Simulation summary

When PdAuSn8 (C222) (+0.8% uniaxial strain along [010]) is calculated with GGA-PBE, the computed energy band gap is 0.00 eV.

When HfPdSi (Pnma) is calculated with GGA-PBE, the atomic volume is 16.3 Å3/atom. As measured, it has a volume of 16.05 Å³/atom (diffraction).

We ran r2SCAN meta-GGA on SnCO4 (P4/nbm) and found that its DOS within ~0.4 eV of E_F is 0.049 states/eV per atom.

We ran GGA-PBEsol on Li4TaBiNb2O12 (R3) (-3% axial strain in the [0001] direction) and found that its energy difference ΔE with respect to the unstrained lattice is 6.056 meV/atom and its uniaxial stress (tension positive) is -5.922 GPa.

We ran SevenNet-l3i5+D3(BJ) (machine-learned potential) on Mg2SSe (P3m1) (-1% axial strain in the [0001] direction) and found that its atomic volume is 23.9 Å3/atom.

We ran SevenNet-l3i5 (machine-learned potential) on barium aluminum tantalate (Ba2AlTaO6) (P4/mmm) and found that its lowest zone-centre optic mode frequency (negative when imaginary) is 91.81 cm⁻¹.

We ran GGA-PBE on LaNi3Pb2 (P6/mmm) (at 4.5 GPa) and found that its atomic volume is 19.4 Å3/atom.

We ran GGA-PBEsol on GaAs (F-43m) (on the lattice of GaP) and found that its harmonic average of the effective mass of holes over crystal directions is 0.143 mₑ. Measurements on unstrained GaAs (zincblende, F-43m) find a hole mass of 0.48 m_e (298 K).